Simulation summary

With LAK, we obtain for PbTi2HfO6 (space group Fm-3m, no. 225) (P = 8 GPa) (remark: doubtful) a density of electronic states g(E) within roughly 0.2 eV on either side of the Fermi level of 0.316 states/eV per atom and a maximum local spin moment of 1.020 Bohr magnetons.

Calculations on C14H8Fe2N6O4S4 (space group P-1, no. 2) (P = 4 GPa) with PBEsol+DMFT yield a computed band gap of 0.58 eV.

With HLE17, we obtain for PbWS2Se2 (space group C2/m) a computed band gap of 0.00 eV.

Calculations on Hg2ZnSb2 (space group P3m1, no. 156) ((0001) in-plane biaxial strain of -0.5%) with PBEsol+D3(BJ) yield a density of electronic states g(E) within roughly 0.2 eV on either side of the Fermi level of 0.428 states/eV per atom.

Calculations on RhAg3Pd2 (space group P4/mmm) with r2SCAN-L yield a density of electronic states g(E) within roughly 0.2 eV on either side of the Fermi level of 0.747 states/eV per atom, a spin polarization near the Fermi level of -40.14 % and a maximum local spin moment of 0.809 Bohr magnetons.

With GGA-PBEsol, we obtain for RuWMoO8 (space group Cm) (+0.75% biaxial strain in the (100) plane) an atomic volume of 13.3 Å³/atom.

With BLYP, we obtain for Sc4RuCo (space group P4/mmm, no. 123) a magnetic moment per atom of 0.10 Bohr magnetons per atom.

With PET-OMat-S (machine-learned potential), we obtain for FeNi9Cu2 (space group P4/mmm) (remark: without LO-TO splitting) a highest optical phonon frequency at Γ of 286 cm⁻¹.

Calculations on BaCdTiSe4 (space group P2_1/m, no. 11) with GGA-PBEsol yield a hole effective mass (harmonic mean over directions) of 0.891 m₀.

Calculations on Zr2HgGa (space group P4/mmm) with DFT-LDA yield a density of electronic states g(E) within roughly 0.2 eV on either side of the Fermi level of 0.762 states/eV per atom and an average Fermi velocity of 3.954 10⁵ m/s.

With MACE-MPA-0 (machine-learned potential), we obtain for lithium monoboride (space group P6_3/mmc, no. 194) a ΔE_f of -0.17 eV atom⁻¹.

Calculations on C4H5NO4S (space group P-1) (+4.5% biaxial strain in the (001) plane) with B3LYP yield a computed lowest direct bandgap of 5.392 eV.

With HSE, we obtain for hafnium monosilicide (space group F-43m, no. 216) (remark: doubtful: it includes the strain energy of another functional's geometry) a structural energy difference relative to the Pnma form of 1411 meV per atom.

Calculations on BaRhBiO6 (space group P-31c, no. 163) with GGA-PBEsol yield a maximum local spin moment of 0.825 Bohr magnetons and a configurational energy (P312 ordering taken as zero) of -1.593 meV per atom.

With rVV10, we obtain for C8H20AsLiO4 (space group C2/c) (remark: doubtful: two programs disagree under rVV10) an atomic volume of 8.9 Å³/atom.

Calculations on KBrI6 (space group R-3m, no. 166) with GGA-PBEsol yield a ΔE_f of -0.65 eV atom⁻¹.

Calculations on AsPTe3 (space group C2/m, no. 12) with optB86b-vdW yield an atomic volume of 27.0 Å³/atom.

With HSE, we obtain for Ba3La6CoNi2 (space group P-31m) a density of electronic states g(E) within roughly 0.4 eV on either side of the Fermi level of 0.997 states/eV per atom.

With DFT-LDA, we obtain for antiferrodistortive STO ((001) in-plane biaxial strain of -2%) an atomic volume of 11.2 Å³/atom. In the lab, unstrained SrTiO3 (I4/mcm) shows a volume of 11.84 Å³/atom (diffraction).

With LAK, we obtain for Al3GaNPAs2 (space group Cm) an E_onset (α = 10 μm⁻¹) of 2.995 eV, a reflectivity R(λ = 589 nm) of 25.60 %, a refractive index at a wavelength of 589 nm of 3.047, an extinction coefficient at 589 nm of 0.072, a refractive index at a wavelength of 193 nm of 2.069 and an extinction coefficient at 193 nm of 2.477.

With PBEsol+SOC, we obtain for LiGaMn2O6 (space group R3, no. 146) (ferromagnetic (0001) planes stacked antiferromagnetically) a maximum local spin moment of 2.567 Bohr magnetons and a largest magnitude of the atomic orbital moment μ_L of 0.021 Bohr magnetons.

With GGA-PBEsol, we obtain for La2MnCo3P4 (space group P-4m2, no. 115) a ΔE_f of -1.03 eV atom⁻¹.

Calculations on ordered CaSn0.5Ge0.5O3 (space group I4/m, no. 87) (same cell size and shape as Ca2TiGeO6) with GGA-PBEsol yield an E_onset (α = 10 μm⁻¹) of 4.324 eV, a reflectivity R(λ = 589 nm) of 12.79 %, a refractive index at a wavelength of 589 nm of 2.113, an extinction coefficient at 589 nm of 0.000, a refractive index at a wavelength of 193 nm of 2.671 and an extinction coefficient at 193 nm of 0.422.

Calculations on V5WRu4 (space group P4/mmm) with MACE-MPA-0 (machine-learned potential) yield an elastic stiffness constant C44 of 94.20 GPa, a Poisson's ratio (Voigt–Reuss–Hill average) of 0.355, a v_L (polycrystal) of 5.813 km s⁻¹, a polycrystalline transverse sound velocity of 2.753 km s⁻¹ and a Debye temperature (elastic) of 383.8 K.

With HSE, we obtain for Mo3NP (space group Cmcm) an atomic volume of 12.4 Å³/atom.

With vdW-DF-C09, we obtain for Ba3RuO5 (space group Immm) a density of electronic states g(E) within roughly 0.2 eV on either side of the Fermi level of 0.410 states/eV per atom, a spin polarization near the Fermi level of -28.34 % and a maximum local spin moment of 0.506 Bohr magnetons.

Calculations on BiInTe3 (space group R3m) with HSE06+D3 yield an atomic volume of 32.9 Å³/atom.

Calculations on inverse spinel nickel gallate (space group Imma, no. 74) with GGA-PBEsol yield a magnetic moment per atom of 0.29 Bohr magnetons per atom.

With MACE-MPA-0 (machine-learned potential), we obtain for GaBP2 (space group P-4m2, no. 115) a lowest q = 0 optical phonon frequency ν_opt (minus sign if imaginary) of 149.7 cm⁻¹.

With TPSS, we obtain for Sc3AuIn2 (space group P4/mmm) a density of electronic states g(E) within roughly 0.2 eV on either side of the Fermi level of 0.914 states/eV per atom.

Calculations on beta-nickel diarsenide ((001) in-plane biaxial strain of +2.25%) with r2SCAN+rVV10 yield an atomic volume of 16.5 Å³/atom. In experiments on unstrained NiAs2 (Pnnm), the volume is 16.29 Å³/atom (diffraction).

Calculations on Ni2PbGa2 (space group P6_3/mmc, no. 194) (same cell size and shape as Pt2PbGa2) with MACE-MPA-0 (machine-learned potential) yield an elastic stiffness constant C44 of 31.46 GPa, a Poisson's ratio (Voigt–Reuss–Hill average) of 0.248, a v_L (polycrystal) of 2.963 km s⁻¹, a polycrystalline transverse sound velocity of 1.714 km s⁻¹ and a Debye temperature (elastic) of 208.2 K.